crystal  symmetry  case  functional  remark  result  lab value
CaCdP2Sr  Cmc21, no. 36  -  PET-OMat-S (machine-learned potential)  -  Debye temperature derived from elastic moduli 310.2 K  -
defect chalcopyrite Al2HgS4  -  neutral S vacancy (V_{S}), 35-atom cell, from the pure elements  GAM  doubtful: it includes the strain energy of another functional's geometry  formation energy 1.90 eV  -
La3Sn2Zn2  Immm, no. 71  -  HSE06  doubtful: it includes the strain energy of another functional's geometry  formation enthalpy -0.73 eV atom⁻¹  -
C3Si2W(010) surface  Imm2, no. 44  9.6 Å film  r2SCAN  -  density of states within about 0.2 eV of the Fermi energy 0.239 states/eV per atom  -
AlGa4La5  P4/mmm, no. 123  neutral Ga vacancy (V_{Ga}) (site 1 of 2), 40-atom cell  HSE06  -  density of states within about 0.4 eV of the Fermi energy 0.480 states/eV per atom  -
BCl2CsO3Zn2  R32, no. 155  N-on-O substitution (N_{O}), 1 in 12  HSE06  doubtful  computed widest DOS gap near the Fermi level EF 3.088 eV  -
Ga2Te5 (digallium pentatelluride)  I4/m, no. 87  Mo-on-Ga substitution (Mo_{Ga}), 1 in 8  HSE06  doubtful  computed widest DOS gap near the Fermi level EF 0.578 eV  Ga2Te5 (I4/m): smallest direct gap = 1.36 eV (film, optical absorption corrected for scattering)
KNa2Ga3Te6  C2/m  -  HSE06  doubtful: it includes the strain energy of another functional's geometry  ΔE_mix vs. R-3m NaGaTe2 and R-3m KGaTe2 6.026 meV atom⁻¹  -
InSe3Y4(100) surface  I4/mmm, no. 139  14.5 Å film  HSE06  -  vacuum work function 3.20 eV  -
AlCuPt2(100) surface  I4/mmm, no. 139  4.0 Å film  HSE06  doubtful: it includes the strain energy of another functional's geometry  E_surf 1.88 J/m²  -
CrIr5  Cmmm  (010) surface, 22.7 Å film  r2SCAN  -  magnetic moment 0.20 Bohr magnetons per atom  -
Nb2Si2Ta  P4/mbm, no. 127  -  PET-OMAD-S (machine-learned potential)  -  formation enthalpy -0.72 eV atom⁻¹  -
ZrTiO4  I41md  neutral O vacancy (next to 2 Ti and 1 Zr), 36-atom cell  DD-r²SCANH  -  computed widest DOS gap near the Fermi level EF 3.174 eV; computed E_gap (HOMO-LUMO) 0.651 eV; net spin magnetisation per cell 2 μB; max. atomic spin moment ms 0.611 μB  undoped ZrTiO4 (alloy, Pbcn): band gap = 3.65 eV (diffuse reflectance at room temperature)
Ge2NiPd(010) surface  P21/m, no. 11  3.5 Å film  r2SCAN  -  computed electronic band gap 0.00 eV  -
Zr2AgIn  P4/mmm  -  PBEsol  -  K0 112 GPa  -
AgBSe2  P-1, no. 2  2D sheet, 1 layer  rVV10  -  ionisation energy 5.68 eV  -
Co8Rh  I4/mmm, no. 139  neutral Rh-on-Co antisite (Rh_{Co}) (next to 11 Co and 1 Rh), 27-atom cell  GAM  -  density of states within about 0.4 eV of the Fermi energy 1.046 states/eV per atom; near-EF spin polarization -74.31 %; max. atomic spin moment ms 1.847 μB  -
CdGaInSe2Te2  C2, no. 5  -  HSE06  -  effective mass of electrons 0.16 m_0  -
CdSeSnTe  R3m, no. 160  2D sheet, 2 layers  r²SCAN+D3(BJ)  -  nearest-neighbor distance averaged over all atoms 2.760 Å; separation of the outermost nuclei along the surface normal 13.35 Å; average interlayer distance d 8.201 Å  -
Ge3La2Pt2  P21/m, no. 11  Ga-on-Ge substitution (Ga_{Ge}) (3-fold site), 1 in 12  PET-OMat-S (machine-learned potential)  -  energy of substitution 0.11 eV  -
WRhPtNi  I-4m2  (100) surface, 9.5 Å film  rev-vdW-DF2  doubtful: it includes the strain energy of another functional's geometry  E_surf 3.06 J/m²  -
HfTi4S4Se6  P3m1  -  HSE06+D3(BJ)  -  C33 64.48 GPa; C44 23.10 GPa; ν (Hill average) 0.192  -
Br3Ca2Cl4Cs4I  Amm2, no. 38  -  r2SCAN  -  computed electronic band gap 5.07 eV  -
GeSeTe  I212121  -  HSE06  -  median energy of optical transitions 4.312 eV  -